First-principles data

niobium aluminum carbide (Nb3AlC) (Pm-3m) by r2SCAN → mass per unit volume 6.693 g/cc, mean nearest-neighbour distance 2.321 Å, a-axis lattice constant 4.288 Å, average distance from the Nb site to its 2 nearest neighbors 2.144 Å
AlBeSiP3 (Cc) by PBEsol → transverse wave speed cT in a polycrystalline solid 4.847 km/s, θD from the mean sound velocity 613.9 K
Zr5Zn intermetallic (P-62m), +1.5% shear strain between [1-100] and [11-20] by HSE06 → lowest ω_opt(Γ) (< 0 if imaginary) 64.95 cm⁻¹
silver gold oxide (Ag3Au3O4) (R-3m) by SCAN+rVV10 → computed electronic band gap 0.00 eV
rubidium sodium magnesium antimonide (RbNaMg2Sb2) (P4mm), on the lattice of RbNaMg2As2 by PBEsol → lowest ω_opt(Γ) (< 0 if imaginary) 74.37 cm⁻¹
rhodium silver antimonide (Rh3Ag2Sb) (P-3m1) by PBEsol → cell volume per atom 15.5 Å3/atom
titanium molybdenum nitride (TiMoN2) (P-6), on the lattice of ZrMoN2 by r2SCAN → density of states within about 0.4 eV of the Fermi energy 0.238 states/eV per atom
indium gallium antimonide (In2Ga3Sb5) (R3m) by PET-OMAD-S (machine-learned potential) → elastic modulus C44 19.92 GPa, νH 0.284, Vickers hardness (empirical model) 3.402 GPa, longitudinal acoustic velocity (polycrystalline average) 3.644 km/s, transverse wave speed cT in a polycrystalline solid 2.002 km/s, θD from the mean sound velocity 211.6 K
β-Si3N4 (P63/m), -1.5% uniaxial strain along [11-20] by MACE-MPA-0 (machine-learned potential) → strain energy Es 2.461 meV atom⁻¹, axial stress under uniaxial loading (tensile positive) -4.926 GPa
HfCuIn intermetallic (Immm) by PET-OMAD-S (machine-learned potential) (remark: doubtful: the cell is unstable against strain in DFT) → bulk modulus B0 109 GPa
K3H2F (Immm) by r²SCAN+D3(BJ) → hole conductivity effective mass (directional harmonic mean) 1.741 m0
Cd2ZnO3 (Cc), at 5 GPa by BEEF-vdW → computed electronic band gap 0.00 eV
tetragonal SrSnO3 (I4/mcm) by DD-PBE0 → computed electronic band gap 4.24 eV; vs observed: SrSnO3 (Pnma): band gap = 4.1 eV
Au2NiGa intermetallic (P4/mmm) by PET-OMat-S (machine-learned potential) → formation energy from the elements -0.11 eV/atom
SnSeTe (P-3m1), +3% biaxial strain in the (0001) plane by LDA → cell volume per atom 26.4 Å3/atom
thallium bismuth selenide (Tl3BiSe3) (R3m) by PBEsol → cell volume per atom 29.5 Å3/atom